First-principles data

[PET-OMat-S+D3(BJ) (machine-learned potential)] BrCs4I3 (No. 229), at 3 gigapascals: volume = 39.1 Å3/atom
[GGA-PBE] Hf3NbO8 (No. 115), ε_biax = +1.6% in the (110) plane: volume = 11.4 Å3/atom
[GGA-PBE] N2VW (No. 187): volume = 9.5 Å3/atom
[GGA-PBE] CNZr2 (No. 123), ε_biax = +2.4% in the (001) plane: volume = 13.1 Å3/atom
[PBE+D3(BJ)] Ga2SeTe (No. 160): volume = 27.2 Å3/atom
[LDA] Hf3Se4Te2 (P3m1): volume = 24.7 Å3/atom
[PET-OMat-S (machine-learned potential)] Co3Fe2Ni3 (No. 47): volume = 11.0 Å3/atom
[LDA] CrPS4 (chromium phosphorus tetrasulfide) (No. 12), ε_biax = -0.75% in the (001) plane: volume = 18.6 Å3/atom [lab value: unstrained CrPS4 (C2): volume 20.16 Å³/atom (diffraction)]
[CHGNet 0.3.0 (machine-learned potential)] Hf2NaO6Sc (No. 121), at 8 gigapascals: volume = 12.0 Å3/atom
[PBE+D3(BJ)] HfZrCl8 (P2): volume = 27.5 Å3/atom
[SevenNet-0+D3(BJ) (machine-learned potential)] Sc2S3 (scandium sesquisulfide) (No. 12): volume = 20.4 Å3/atom
[MACE-MPA-0 (machine-learned potential)] Co7Mo3Ti3 (No. 160), ε_biax = -1.5% in the (11-20) plane: volume = 12.7 Å3/atom
[r²SCAN] K2TaNbO6 (Fm-3m): volume = 12.7 Å3/atom
[PBE+D3(BJ)] NbS7SeW3 (No. 6), -1.5% uniaxial deformation along [010]: volume = 17.7 Å3/atom
[PET-OMAD-S+D3(BJ) (machine-learned potential)] In2TeSe (P-6m2): volume = 30.2 Å3/atom
[r²SCAN] AsB4P2Sb (No. 25), +1% uniaxial deformation along [001]: volume = 13.7 Å3/atom
[GGA-PBE] NiRu (No. 221): volume = 12.4 Å3/atom
[GGA-PBE] CaCuO4Zr (No. 107): volume = 12.0 Å3/atom
[r²SCAN] Sn2GeGa5 (P3m1) (remark: doubtful: two programs disagree under PBEsol): volume = 24.0 Å3/atom
[GGA-PBEsol] tetragonal perovskite lead titanium oxide, +0.5% uniaxial deformation along [001]: volume = 12.7 Å3/atom [lab value: unstrained PbTiO3 (P4mm): volume 12.66 Å³/atom (90 K, diffraction)]
[MACE-MPA-0 (machine-learned potential)] Cr2O3 (chromic oxide) (No. 167): volume = 10.3 Å3/atom [lab value: volume 9.65 Å³/atom (diffraction)]
[vdW-DF-cx] 3C-SiC (F-43m): volume = 10.6 Å3/atom [lab value: volume 10.35 Å³/atom (diffraction)]
[MS2] Te (C2/m): volume = 30.9 Å3/atom [lab value: Te (P3121): volume 33.99 Å³/atom (diffraction)]
[LDA] Al3GaSb2As2 (Cmm2), +3.6% biaxial strain in the (001) plane: volume = 26.1 Å3/atom
[GGA-PBE] TaSi2CGe2 (P3m1), -3% biaxial strain in the (0001) plane: volume = 17.2 Å3/atom
[SevenNet-0 (machine-learned potential)] CoPtNi2Si4 (Pm), +1.6% uniaxial strain along [100]: volume = 12.9 Å3/atom
[r2SCAN+rVV10] molybdic oxide-II, +0.8% uniaxial deformation along [010]: volume = 12.4 Å3/atom [lab value: unstrained MoO3 (Pnma): volume 12.69 Å³/atom (diffraction)]
[GGA-PBEsol] C8SiSn (No. 1), ordered, space group P1, 80% unlike pairs: volume = 8.2 Å3/atom
[vdW-DF-cx] NiRu3 (No. 71), at 3 gigapascals: volume = 12.8 Å3/atom
[CHGNet 0.3.0+D3(BJ) (machine-learned potential)] GeN2OSi (No. 8), ε_biax = +2% in the (001) plane: volume = 13.0 Å3/atom
[PET-OMat-S (machine-learned potential)] InGaSbBi (R3m): volume = 35.2 Å3/atom
[optB88-vdW] Pt2S3Se (No. 156): volume = 20.6 Å3/atom